First-principles data

According to PET-MAD-S 1.6 (machine-learned potential), CsCd4Bi3 [P4/mmm, no. 123] has an elastic constant C44 of 10.02 GPa, a Poisson's ratio (Hill average) of 0.294, a longitudinal speed of sound in a polycrystal of 2.178 km/s, a transverse speed of sound in a polycrystal of 1.175 km/s and an elastic Debye temperature of 120.5 K.
According to MS-PBEl, Ta3AlC2 [P63/mmc, no. 194] has a volume of 13 Å³/atom. Measurements on it find a volume of 13.32 Å³/atom (293 K, diffraction).
At the r2SCAN meta-GGA level, HfTi2In [P4/mmm, no. 123] (remark: doubtful) shows a mean Fermi velocity of 2.229 10⁵ m/s.
According to HSE06 hybrid DFT, Pt2PdCu3 [P4/mmm, no. 123] has a density of states within about 0.2 eV of the Fermi level of 0.373 states/eV per atom.
According to GGA-PBEsol, Na2TiTeO6 [R-3, no. 148] has an elastic constant C13 of 84.47 GPa, an elastic constant C33 of 265.0 GPa, an elastic constant C44 of 57.40 GPa, a Poisson's ratio (Hill average) of 0.277, a longitudinal speed of sound in a polycrystal of 7.327 km/s and a transverse speed of sound in a polycrystal of 4.070 km/s.
At the mBEEF level, HfAg3S4 [P-43m, no. 215] shows a volume of 29 Å³/atom.
At the GGA-PBEsol level, defect chalcopyrite CdAl2Se4 [I-4] shows a lowest optical phonon at the zone centre (negative if imaginary) of 64.48 cm⁻¹, a mean electronic relative permittivity of 6.479, a long-wavelength refractive index (mean over directions) of 2.546 and a birefringence (extraordinary less ordinary index) of -0.022.
At the vdW-DF-cx level, SiSe2 [P-3m1, no. 164] (remark: without LO-TO splitting) shows a highest zone-center phonon frequency of 461 cm-1. In the lab, SiSe2 (bulk chain structure of edge-sharing tetrahedra, Ibam) shows a highest zone-centre phonon of 515 cm⁻¹ (Raman).
At the r2SCAN meta-GGA level, CrB4 [Immm, no. 71] (+1.6% biaxial strain in the (001) plane) shows a volume of 8 Å³/atom. As measured, unstrained CrB4 (Immm) has a volume of 7.45 Å³/atom (diffraction).
According to SevenNet-l3i5 (machine-learned potential), Cd2OTe [I-42d, no. 122] has a lowest optical phonon at the zone centre (negative if imaginary) of 36.74 cm⁻¹.
According to GGA-PBEsol, TaPt5 [Cmmm] (at 4 GPa) has a density of states within about 0.2 eV of the Fermi level of 0.727 states/eV per atom.
According to TM, Mg2HfO4 [C2/m, no. 12] has a volume of 13 Å³/atom.
At the HSE06 hybrid DFT level, D0a TiCu3 (-3% uniaxial strain along [010]) shows a volume of 13 Å³/atom.
According to GGA-PBEsol, Nb2VC3 [P4/mmm] has a lowest optical phonon at the zone centre (negative if imaginary) of 110.0 cm⁻¹.
According to MACE-MPA-0 (machine-learned potential), D019 Ti3Ga [P63/mmc, no. 194] has a formation energy of -0.3 eV/atom.
At the r2SCAN meta-GGA level, ScGe2SbSe4S [Cm, no. 8] shows a mean electron effective mass of 0.26 m_e.
At the PBEsol+U level, LaLuCu2O2Te2 [P4mm] shows a static dielectric constant of 20.
According to HSE06 hybrid DFT, Ta2WVP4 [P-6m2, no. 187] has a calculated band gap of 0.0 eV.
At the EAM (force field) level, AgTaPt2 [Pmm2, no. 25] shows a bulk modulus of 113 GPa.
At the HSE06 hybrid DFT level, Ta2Si [P-3m1, no. 164] (-2% biaxial strain in the (10-10) plane) shows a calculated band gap of 0.0 eV. In experiments on unstrained Ta2Si (I4/mcm), the band gap is 0 eV (metallic, no gap).
At the MACE-MPA-0 (machine-learned potential) level, Ir4SbAs3Te4 [Cm] shows a highest zone-centre vibration of the computed cell of 225.9 cm⁻¹ and an energy of mixing from IrAsTe and IrSbTe in the Pmn21 structure of 14.38 meV/atom.
At the GFN1-xTB (tight binding) level, GaAl2As3 [C222, no. 21] shows a volume of 22 Å³/atom.
According to SevenNet-l3i5+D3(BJ) (machine-learned potential), MgHg3SSe2Te [Cm, no. 8] has a volume of 29 Å³/atom.
At the SevenNet-l3i5 (machine-learned potential) level, Ca4CoCuAg2N2 [I4/mmm, no. 139] shows a bulk modulus of 61 GPa.
According to PET-OMAD-S (machine-learned potential), Sr3Au2Mg2P4 [P-3m1, no. 164] (on the lattice of Sr3Ag2Mg2P4) (remark: without LO-TO splitting) has a highest zone-center phonon frequency of 324 cm-1.
At the PET-OMAD-S (machine-learned potential) level, InBNP [R3m] (at 15 GPa) (remark: without LO-TO splitting) shows a highest zone-center phonon frequency of 1003 cm-1.
At the HSE06 hybrid DFT level, In [I4/mmm, no. 139] (+1.6% uniaxial strain along [110]) shows a calculated band gap of 0.0 eV. In experiments on unstrained In (I4/mmm), the band gap is 0 eV (a metal, no gap).
At the r2SCAN meta-GGA level, Hg2Mg2Se3Te [P-4m2, no. 115] (+1.6% biaxial strain in the (100) plane) shows an energy relative to the unstrained cell of 3.351 meV/atom and a mean in-plane stress, positive in tension of 1.150 GPa.
At the GGA-PBEsol level, Zr2ZnGa5 [Cmmm] shows a bulk modulus of 109 GPa.
According to r2SCAN meta-GGA, Pb2SnSSe2 [P-3m1, no. 164] (remark: without LO-TO splitting) has a highest zone-center phonon frequency of 204 cm-1.
At the GGA-PBEsol level, Hf4AlB2Te [P-6m2] shows a density of states within about 0.2 eV of the Fermi level of 0.536 states/eV per atom, a shear modulus (Hill average) of 79.32 GPa, a Young's modulus (Hill average) of 194.9 GPa, an elastic constant C11 of 216.0 GPa, an elastic constant C12 of 71.68 GPa and an elastic constant C13 of 74.28 GPa.
At the DD-PBE0 level, LiAsF6 [Fm-3m, no. 225] (on the lattice of LiPF6) shows a calculated smallest direct gap of 13.06 eV.